Calculated properties

DFT (PBEsol) gives CoNiZnO4 (Imma) a lattice constant a of 5.662 Å, a lattice constant b of 5.692 Å, a lattice constant c of 8.262 Å, a density of 6.162 g/cm³, a mean distance to the nearest neighbour of 1.899 Å and a shortest distance from Ni to its first shell of neighbours of 1.914 Å. DFT (PBEsol) predicts that MnZnGe (P4/nmm) (remark: not the ground state) has an elastic constant C13 of 75.18 GPa, an elastic constant C33 of 251.0 GPa, an elastic constant C44 of 36.68 GPa, a largest spin moment on one atom of 1.931 μB, a Poisson's ratio (Hill average) of 0.308 and a longitudinal speed of sound in a polycrystal of 5.027 km/s. DFT-LDA predicts that OsMnBaO6 (P312) (uud spin arrangement) has a net moment of 0.1 μB/atom. SCAN gives Cs2Te3 (Cmc2_1) (+2% uniaxial strain parallel to [100]) a mean electron mass of 0.41 m_e. TM predicts that ZnPbOTe (P6_3mc) (remark: doubtful: the cell isn't fully relaxed) has a calculated smallest direct gap of 2.046 eV. HISS predicts that NiIn2Co5 (R3m) ((10-10) biaxial strain, ε = -1%) (remark: doubtful: the cells may be in different spin or electronic states, so their differences needn't come from the stated change) has a net moment of 1.4 μB/atom. rev-vdW-DF2 gives Ge8SiC7 (P3m1) (at 1.5 GPa) a density of states within about 0.4 eV of the Fermi level of 0.248 states/eV per atom. DFT (PBEsol) gives GaHg2AuTe4 (I-4) a shear modulus (Hill average) of 16.38 GPa, a Young's modulus (Hill average) of 44.11 GPa, an elastic constant C11 of 61.15 GPa, an elastic constant C12 of 40.96 GPa, an elastic constant C13 of 41.66 GPa and an elastic constant C33 of 59.64 GPa. PBEsol+D3(BJ) predicts that AsOF (Cc) ((100) biaxial strain, ε = +1%) has a mean electron mass of 0.86 m_e. rigid-ion Morse (force field) predicts that ordered Sn0.5Ge0.5O2 (Cmmm) has a volume of 11 Å³/atom. r2SCAN meta-GGA predicts that Bi2Te3O10 (C2/c) has a density of 6.532 g/cm³, a mean distance to the nearest neighbour of 1.908 Å, a lattice constant a of 16.27 Å, a lattice constant b of 7.827 Å, a lattice constant c of 8.208 Å and a β of the conventional cell of 110.8 °. DFT (PBEsol) gives AlFe3B4 (Pmmm) a net moment of 0.4 μB/atom. DFT-LDA gives NiHfSr2O6 (P4/mmm) ((110) biaxial strain, ε = -1.5%) a spin polarisation near the Fermi level of -12.76 % and a largest spin moment on one atom of 0.088 μB. SG4 predicts that Sr2TeSe2 (I4/mmm) has a hole mass (harmonic mean over directions) of 0.496 m_e and a median energy of the optical transitions of 3.766 eV. HSE06 hybrid DFT gives LuBrClI (P-1) (in the LaBrClI lattice) a calculated band gap of 3.7 eV. rVV10 gives C14H14N4O4 (P-1) (at 1 GPa) a volume of 9 Å³/atom. Measurements on C14H14N4O4 (P-1) at ambient pressure find a volume of 9.93 Å³/atom (298 K, diffraction). DFT-LDA gives ordered Ba0.5Sr0.5Ga (P-1) (P-1 ordering, 67% unlike pairs) (remark: doubtful: the cells may differ in a second way, such as a distortion that only some of them made, so their differences needn't come from the stated change) a density of states within about 0.4 eV of the Fermi level of 0.625 states/eV per atom. DFT-LDA gives C2N2 (Pbca) (at 0.5 GPa) (remark: doubtful: the cell may not be fully relaxed) a mean electron mass of 2.38 m_e. GW (G0W0 from PBEsol) gives CsAgS3 (C2/c) (+2% biaxial strain in the (001) plane) a calculated smallest direct gap of 3.053 eV. HSE06 hybrid DFT gives FeTa7 (Im-3m) a volume of 17 Å³/atom. HSE06 hybrid DFT gives CrAgTe2 (Cm) (remark: not the ground state; doubtful: so small a gap may close between the k-points) a calculated band gap of 0.1 eV. HSE06 hybrid DFT gives CuFe2Ca2 (Immm) (remark: not the ground state; doubtful: it relaxed to a cell whose proportions differ from the given one's by over 8%) a calculated band gap of 0.0 eV. r2SCAN+D3(BJ) predicts that IrSF (P3m1) has a hole mass (harmonic mean over directions) of 0.972 m_e, a shear modulus (Hill average) of 39.04 GPa, a Young's modulus (Hill average) of 97.29 GPa, an elastic constant C11 of 225.5 GPa and an elastic constant C12 of 66.61 GPa. optB88-vdW gives Ga4Hf5 (P6_3/mcm) (remark: doubtful: it includes the strain energy of another functional's geometry) an energy of formation of -0.5 eV/atom. DFT (PBEsol) gives CsRb3Pd2H8 (P-4) a volume of 21 Å³/atom. r2SCAN meta-GGA gives Al4Mn2Sc (I4/mmm) an energy of formation of -0.4 eV/atom. r2SCAN meta-GGA gives BaSr2AlO4F (I4/mcm) (-2.4% biaxial strain in the (110) plane, other dimensions held) a calculated band gap of 5.2 eV. r2SCAN+D3(BJ) gives C5BCl2MnO5 (Fdd2) a volume of 17 Å³/atom. In the lab, it shows a volume of 17.30 Å³/atom (173 K, diffraction). r2SCAN meta-GGA predicts that In3Rh (P4_2/mnm) ((110) biaxial strain, ε = +1.5%) has a density of states within about 0.4 eV of the Fermi level of 0.337 states/eV per atom, an energy relative to the unstrained cell of 4.806 meV/atom and a mean in-plane stress, positive in tension of 2.232 GPa. HSE06+D3 gives C2H9N4O4Bi (Cc) a density of 3.124 g/cm³, a mean distance to the nearest neighbour of 1.133 Å, a lattice constant a of 6.584 Å, a lattice constant b of 6.892 Å, a lattice constant c of 17.09 Å and a β of the conventional cell of 96.94 °. WC gives Sn7Ir3 (Im-3m) (remark: doubtful: it includes the strain energy of another functional's geometry) an energy of formation of -0.3 eV/atom. r2SCAN meta-GGA gives Ge5Si5C2 (Cm) (+2.4% uniaxial strain along [010]) a longest distance from Si to its first shell of neighbours of 2.472 Å and a mean transverse strain of -0.467 %.